Simulation summary

| Formula | Symmetry | System | Functional | Remark | Result | experimental value |
|---|---|---|---|---|---|---|
| ScRu$_2$Ga | Fm-3m | - | DFT-HSE06 | - | DOS near E$_F$ (about ±0.2 eV) 0.812 states/eV per atom; mean magnitude of the group velocity on the Fermi surface 4.682 10⁵ m/s | - |
| SiGe$_3$ | R-3m | - | SOGGA | - | volume per atom 21.8 Å^3/atom | - |
| Al$_5$N$_2$PAs$_2$ | R3m | - | DFT-r2SCAN | - | volume per atom 17.0 Å^3/atom | - |
| In$_2$Al$_3$AsSb$_4$ | R3m | - | MGGAC | - | average electron effective mass 0.19 m_0 | - |
| LiLu$_2$RuO$_6$ | P2$_1$/c | - | SevenNet-l3i5 (machine-learned potential) | - | lowest zone-centre optic mode frequency (negative when imaginary) 62.14 cm^-1 | - |
| Al$_5$As$_4$Sb | R3m | - | DFT-PBEsol | - | aggregate shear-wave velocity V$_S$ 3.090 km/s; Debye temperature (elastic) 354.6 K | - |
| CuInSb | P4/nmm | same cell size and shape as AuInSb | DFT-r2SCAN | - | DOS near E$_F$ (about ±0.2 eV) 0.465 states/eV per atom; direction-averaged Drude plasma frequency 7.018 eV; product of resistivity and electron mean free path, averaged over directions 11.42 10⁻¹⁶ Ω m²; ab-plane ρ × λ 10.59 10⁻¹⁶ Ω m²; (ρλ)_c 13.57 10⁻¹⁶ Ω m² | - |
| Cs$_4$ZnP$_2$ | R-3m | - | mBJ | - | average electron effective mass 0.40 m_0 | - |
| Cs$_2$CdSnCl$_6$ | Fm-3m | - | PET-OMat-S (machine-learned potential) | - | polycrystalline shear modulus in the Voigt-Reuss-Hill approximation 11.71 GPa; Young's modulus (Voigt–Reuss–Hill average) 30.64 GPa; elastic stiffness constant C$_{11}$ 50.31 GPa; elastic stiffness constant C$_{12}$ 14.86 GPa; elastic stiffness constant C$_{44}$ 8.82 GPa; Poisson's ratio ν$_H$ in the Hill approximation 0.309 | - |
| PtAgC$_4$N$_4$ | Cmcm | - | DFT (LDA) | doubtful: it includes the strain energy of another functional's geometry | heat of formation 0.48 eV per atom | - |
| Mg$_3$Be$_2$CdTe$_6$ | Cm | - | TPSS | - | hole conductivity effective mass (directional harmonic mean) 0.435 m_0 | - |
| Li$_2$MnSnSe$_4$ | I-4 | (001) biaxial strain, ε = -1.5% | DFT-HSE06 | - | volume per atom 25.4 Å^3/atom | - |
| Ga3NPSb | P3m1 | - | mBEEF | - | heat of formation -0.03 eV per atom | - |
| trirutile ZnTa$_2$O$_6$ | - | uniaxially strained by +3% along [001] | DFT-r2SCAN | - | lowest zone-centre optic mode frequency (negative when imaginary) 25.89 cm^-1; average high-frequency dielectric constant 5.143; isotropically averaged refractive index n(λ → ∞) 2.268; birefringence Δn (n$_e$ − n$_o$) 0.092 | - |
| GeSb2STe3 | R3m | - | DFT-HSE06 | - | calculated minimum direct band gap 0.369 eV | - |
| Cu$_2$CdGeS$_3$Se | Cm | - | DFT-r2SCAN | - | average electron effective mass 0.11 m_0 | - |
| ZnSiN$_2$ | R-3m | - | DFT-HSE06 | - | average electron effective mass 0.41 m_0 | - |
| RuRh$_3$Al$_4$ | P4/mmm | - | DFT-r2SCAN | - | lowest zone-centre optic mode frequency (negative when imaginary) 98.60 cm^-1 | - |
| MgScPtRh | F-43m | - | DFT-r2SCAN | without LO-TO splitting | top zone-centre optical mode 301 cm^-1 | - |
| delafossite ScCuO2 | R-3m | +1.5% biaxial strain in the (11-20) plane | vdW-DF3-opt1 | - | volume per atom 12.8 Å^3/atom | unstrained ScCuO2 (R-3m): volume 12.75 Å³/atom (diffraction) |
| CsRbHfBr$_6$ | I-4 | - | TM | doubtful | volume per atom 33.4 Å^3/atom | - |
| MgAgInTe3 | Cm | - | DFT-PBEsol | - | average electron effective mass 0.07 m_0 | - |
| TiRuAl$_4$ | Amm2 | - | DFT-PBEsol | - | lowest zone-centre optic mode frequency (negative when imaginary) 150.1 cm^-1; λ$_{ep}$ 0.267; electron MFP at 300 K 7.973 nm | - |
| FeSb2 | I4/mcm | on the lattice of FeBi2 | DFT-PBEsol | - | DOS near E$_F$ (about ±0.2 eV) 0.878 states/eV per atom; degree of spin polarisation around E$_F$ -54.26 %; maximum site-projected spin moment 2.589 μ_B | - |
| MgCd$_2$InPd$_6$Si$_2$ | R3m | - | PET-OMat-S (machine-learned potential) | - | polycrystalline shear modulus in the Voigt-Reuss-Hill approximation 43.32 GPa; Young's modulus (Voigt–Reuss–Hill average) 116.2 GPa; elastic stiffness constant C$_{11}$ 180.9 GPa; elastic stiffness constant C$_{12}$ 90.10 GPa; elastic stiffness constant C$_{13}$ 84.74 GPa; elastic stiffness constant C$_{33}$ 224.9 GPa | - |
| KLiCdS$_2$ | I-4m2 | - | PET-MAD-S 1.6 (machine-learned potential) | - | volume per atom 23.3 Å^3/atom | - |
| Bi$_2$Sb$_4$O$_8$Se | P-1 | - | DFT-HSE06 | without LO-TO splitting | top zone-centre optical mode 740 cm^-1 | - |
| RbSrRhF$_6$ | P312 | - | r2SCAN-L | - | heat of formation -2.71 eV per atom | - |
| SrZrP$_2$O$_8$ | C2/m | - | DFT-PBEsol | - | volume per atom 13.9 Å^3/atom | - |
| Sc$_2$InGaN$_4$ | Cmmm | - | DFT-PBEsol | - | Debye temperature (elastic) 672.1 K | - |
| Sc$_3$BiSeTe$_5$ | Cm | - | DFT (LDA) | doubtful | hole conductivity effective mass (directional harmonic mean) 0.487 m_0 | - |
| Sr2MgAg | R3m | - | PET-OMat-S (machine-learned potential) | - | heat of formation -0.14 eV per atom | - |